Computed values

At the PBE0@PBE level, SnSi2Ge3 (space group Imm2, orthorhombic) shows a computed smallest direct gap of 1.857 eV.
According to GGA-PBE, CrB-type NbB(001) (7.9 Å slab) (remark: doubtful) has a density of states within about 0.2 eV of the Fermi level of 0.293 states/eV per atom.
According to GGA-PBEsol, ordered Zr0.5Hf0.5N(110) (space group P4/mmm, tetragonal) (4.5 Å slab) has a surface energy of 1.7 J/m2.
At the GGA-PBE level, the (100) surface of Mg2ZnO3 (space group C2/m) (12.8 Å film) shows a surface energy of 0.7 J/m2.
At the GGA-PBE level, Mg5Zn2O7 (space group P-1) shows a computed widest gap near the Fermi level of 2.734 eV and a computed gap between filled and empty levels of 2.734 eV.
At the r2SCAN meta-GGA level, CaCo2As2(101) (space group I4/mmm, tetragonal) (11.2 Å slab) shows a density of states within about 0.2 eV of the Fermi level of 0.605 states/eV per atom, a spin polarisation near the Fermi level of 0.49 % and a largest spin moment on one atom of 1.168 μB.
According to r2SCAN meta-GGA, LaRu2P2(101) (space group I4/mmm, tetragonal) (11.3 Å slab) (remark: doubtful: it includes the strain energy of another functional's geometry) has a surface energy of 1.6 J/m2.
At the r2SCAN+SOC level, BiSb (space group Pm-3m, cubic) (remark: doubtful) shows a density of states within about 0.4 eV of the Fermi level of 0.598 states/eV per atom.
At the DFT-LDA level, a sheet of 1T-TiTe2 (space group P-3m1) (3 layers) shows a density of states within about 0.2 eV of the Fermi level of 0.504 states/eV per atom.
At the DFT-LDA level, AlB2N3(100) (space group Imm2, orthorhombic) (4.1 Å slab) shows an ionization potential of 5.8 eV.
At the GGA-PBEsol level, the neutral V_Ti defect in ordered TiSi0.5Ge0.5 (space group P2/m, monoclinic) (24-site supercell) shows a density of states within about 0.4 eV of the Fermi level of 0.697 states/eV per atom.
When MgZn2O3 (alloy, P63mc) is measured, the band gap is 3.99 eV (film, optical transmission). According to GGA-PBE, the neutral V_Zn defect (site 2 of 4) in MgZn2O3 (space group P3m1, trigonal) (36-site supercell) (remark: doubtful: the moment doesn't fit the electron count, so bands are partly filled on this k-mesh) has a computed widest gap near the Fermi level of 1.185 eV and a computed gap between filled and empty levels of 0.000 eV.